At the PET-OMAD-S (machine-learned potential) level, thiogallate-type CdAl2Se4 shows a single-crystal elastic constant C44 of 28.29 GPa, a polycrystalline Poisson's ratio ν (Hill average) of 0.265, a longitudinal acoustic velocity (polycrystalline average) of 3.711 km/s, a S-wave velocity of the polycrystalline material of 2.098 km/s and a Debye temperature derived from elastic moduli of 236.7 K.
Measurements on V (Im-3m) at ambient pressure find a C44 of 43 GPa (single crystal, 300 K), a transverse speed of sound of 2774 m/s (293 K) and a Debye temperature of 380 K (compiled low-temperature limit). Measurements on V (bcc, Im-3m) at ambient pressure find a Poisson's ratio of 0.365 and a longitudinal speed of sound of 6000 m/s. According to DFT-LDA, V (Im-3m) (at 12 GPa) has a single-crystal elastic constant C44 of 7.31 GPa, a polycrystalline Poisson's ratio ν (Hill average) of 0.451, a longitudinal acoustic velocity (polycrystalline average) of 6.347 km/s, a S-wave velocity of the polycrystalline material of 1.891 km/s and a Debye temperature derived from elastic moduli of 281.1 K.
Experimentally, CoAl (Pm-3m) at ambient pressure has a Debye temperature of 630 K (calorimetric, adiabatic low-temperature calorimetry). According to DFT (PBEsol), B2 CoAl (at 9 GPa) has a single-crystal elastic constant C44 of 175.3 GPa, a polycrystalline Poisson's ratio ν (Hill average) of 0.255, a longitudinal acoustic velocity (polycrystalline average) of 7.905 km/s, a S-wave velocity of the polycrystalline material of 4.535 km/s and a Debye temperature derived from elastic moduli of 679.1 K.
At the r2SCAN meta-GGA level, TaWTi2 (Fm-3m) shows a single-crystal elastic constant C44 of 42.37 GPa, a polycrystalline Poisson's ratio ν (Hill average) of 0.417, a longitudinal acoustic velocity (polycrystalline average) of 4.328 km/s, a S-wave velocity of the polycrystalline material of 1.631 km/s and a Debye temperature derived from elastic moduli of 216.2 K.
According to PET-OMAD-S (machine-learned potential), AlB2-type LuB2 (P6/mmm) has a single-crystal elastic constant C44 of 148.7 GPa, a polycrystalline Poisson's ratio ν (Hill average) of 0.197, a longitudinal acoustic velocity (polycrystalline average) of 5.998 km/s, a S-wave velocity of the polycrystalline material of 3.684 km/s and a Debye temperature derived from elastic moduli of 545.5 K.
Measurements on ZnSe (F-43m) find a C44 of 44 GPa (cubic, 293 K), a Poisson's ratio of 0.29, a longitudinal speed of sound of 4.37 km/s, a transverse speed of sound of 2.46 km/s and a Debye temperature of 276 K. At the DFT (PBEsol) level, zinc-blende ZnSe (F-43m) shows a single-crystal elastic constant C44 of 39.53 GPa, a polycrystalline Poisson's ratio ν (Hill average) of 0.307, a longitudinal acoustic velocity (polycrystalline average) of 4.402 km/s, a S-wave velocity of the polycrystalline material of 2.322 km/s and a Debye temperature derived from elastic moduli of 274.0 K.
At the DFT (PBEsol) level, ordered Ta1.5Nb0.5C (P3m1) shows a single-crystal elastic constant C44 of 117.9 GPa, a polycrystalline Poisson's ratio ν (Hill average) of 0.280, a longitudinal acoustic velocity (polycrystalline average) of 5.758 km/s, a S-wave velocity of the polycrystalline material of 3.186 km/s and a Debye temperature derived from elastic moduli of 442.0 K.
At the DFT (PBEsol) level, L12 TiZn3 (Pm-3m) shows a single-crystal elastic constant C44 of 86.09 GPa, a polycrystalline Poisson's ratio ν (Hill average) of 0.311, a longitudinal acoustic velocity (polycrystalline average) of 5.067 km/s, a S-wave velocity of the polycrystalline material of 2.655 km/s and a Debye temperature derived from elastic moduli of 364.0 K.
At the PET-OMAD-S (machine-learned potential) level, ordered Ge0.25Si0.75 (P-4m2) shows a single-crystal elastic constant C44 of 59.45 GPa, a polycrystalline Poisson's ratio ν (Hill average) of 0.256, an empirical Vickers hardness estimate of 7.245 GPa, a longitudinal acoustic velocity (polycrystalline average) of 6.803 km/s, a S-wave velocity of the polycrystalline material of 3.895 km/s and a Debye temperature derived from elastic moduli of 470.0 K.
Experimentally, InAs (F-43m) has a Poisson's ratio of 0.3, a longitudinal speed of sound of 4.28 km/s and a transverse speed of sound of 2.35 km/s. Experimentally, InAs (sphalerite, F-43m) has a microindentation hardness of 330 kgf/mm² and a Debye temperature of 249 K. At the DFT (PBEsol) level, 2H-InAs shows a single-crystal elastic constant C44 of 20.94 GPa, a polycrystalline Poisson's ratio ν (Hill average) of 0.301, an empirical Vickers hardness estimate of 3.840 GPa, a longitudinal acoustic velocity (polycrystalline average) of 4.004 km/s, a S-wave velocity of the polycrystalline material of 2.135 km/s and a Debye temperature derived from elastic moduli of 233.2 K.
Experimentally, AlAs (F-43m) at ambient pressure has a Poisson's ratio of 0.27 and a longitudinal speed of sound of 5.7 km/s (approximate, derived from GaAs/AlAs superlattice line frequencies with elastic model, along growth axis, Raman folded acoustic phonons). Experimentally, AlAs (sphalerite, F-43m) at ambient pressure has a Debye temperature of 417 K. Experimentally, AlAs (zinc blende, F-43m) at ambient pressure has a C44 of 57.2 GPa (300 K). According to DFT (PBEsol), zinc-blende AlAs (F-43m) (at 6 GPa) has a single-crystal elastic constant C44 of 52.91 GPa, a polycrystalline Poisson's ratio ν (Hill average) of 0.321, a longitudinal acoustic velocity (polycrystalline average) of 6.133 km/s, a S-wave velocity of the polycrystalline material of 3.149 km/s and a Debye temperature derived from elastic moduli of 378.7 K.
At the PET-OMAD-S (machine-learned potential) level, nickeline (NiAs) (P63/mmc) (at 2 GPa) shows a single-crystal elastic constant C44 of 57.11 GPa, a polycrystalline Poisson's ratio ν (Hill average) of 0.366, a longitudinal acoustic velocity (polycrystalline average) of 5.105 km/s, a S-wave velocity of the polycrystalline material of 2.343 km/s and a Debye temperature derived from elastic moduli of 327.9 K.